Q: What does PBEsol give for Ge: germanium with 1 B and 1 N added, and 3 Ge removed, in charge state −1, structure 814a2f?
A: The E − E_start is -0.39 eV.

Task: estimate the r²SCAN result for tetragonal Sn3Hf5H8 in P4/mmm, #123.
Answer: cell volume per atom 13.0 Å³ per atom

Task: estimate the r2SCAN+rVV10 result for monoclinic lithium metaplumbate in C2/c, #15.
Answer: magnetic moment per atom 0.00 μB per atom

Q: What does r²SCAN give for orthorhombic Os2RuRe2 in Ama2, #40?
A: The cell volume per atom is 14.2 Å³ per atom.

Experimentally, CsMgCl3 (P63/mmc) has a band gap of 8.5 eV.
Task: estimate the HSE06 result for rhombohedral caesium magnesium chloride in R-3m, #166.
Answer: calculated band gap 6.55 eV

Task: estimate the r²SCAN result for orthorhombic La2SeS2 in Pnma, #62.
Answer: calculated density 5.33 g cm⁻³, energy above the convex hull of competing phases -9 meV/atom and crystal binding energy relative to isolated atoms 5.73 eV per atom

Q: What does PBE give for D022 VNi3 in I4/mmm?
A: The magnetic moment per atom is 0.00 μB per atom.

Task: estimate the r2SCAN+rVV10 result for rhombohedral lanthanum sulfobromide in R-3m, #166.
Answer: cell volume per atom 30.2 Å³ per atom